[PET-OMat-S (machine-learned potential)] Zn2SSe (R3m): cell volume per atom = 21.9 Å^3/atom
[SevenNet-l3i5 (machine-learned potential)] tetragonal BaMg₃Al₂Nb₂O₁₂ (I4mm): cell volume per atom = 13.7 Å^3/atom
[PET-OMAD-S (machine-learned potential)] tetragonal ordered Sn₀.₅Si₀.₅O₂ (I4̄): cell volume per atom = 17.8 Å^3/atom
[DFT (PBE)] rhombohedral Fe₂PI (R3̄m): cell volume per atom = 17.5 Å^3/atom
[DFT (PBEsol)] cubic silver antimonide Ag₃Sb (Pm3̄m), at 5 GPa: cell volume per atom = 17.8 Å^3/atom [experiment: Ag3Sb (Pmm2) at ambient pressure: volume = 18.93 Å³/atom (diffraction)]
[SevenNet-0 (machine-learned potential)] Cd2HfSiN4 (Pc): cell volume per atom = 14.1 Å^3/atom
[DFT (PBEsol)] tetragonal strontium titanium manganese oxide Sr₂TiMnO₆ (P4/mmm) (remark: not the ground state): cell volume per atom = 11.5 Å^3/atom
[DFT (PBE)] orthorhombic ordered AlP₀.₂As₀.₆Sb₀.₂ (Imm2), -1.2% (001) biaxial strain: cell volume per atom = 23.9 Å^3/atom
[DFT (PBE)] hexagonal calcium magnesium copper sulfide CaMgCuS₃ (P6̄2m): cell volume per atom = 21.0 Å^3/atom
[DFT (PBEsol)] YSc2N3 (Immm): cell volume per atom = 12.2 Å^3/atom
[DFT (PBE)] cubic SrNbO₃, [110] axis strained uniaxially by -0.5%: cell volume per atom = 13.4 Å^3/atom [experiment: unstrained SrNbO3 (Pnma): volume = 13.07 Å³/atom (diffraction)]
[SevenNet-l3i5+D3(BJ) (machine-learned potential)] BaHfGe2O7 (Imma): cell volume per atom = 11.9 Å^3/atom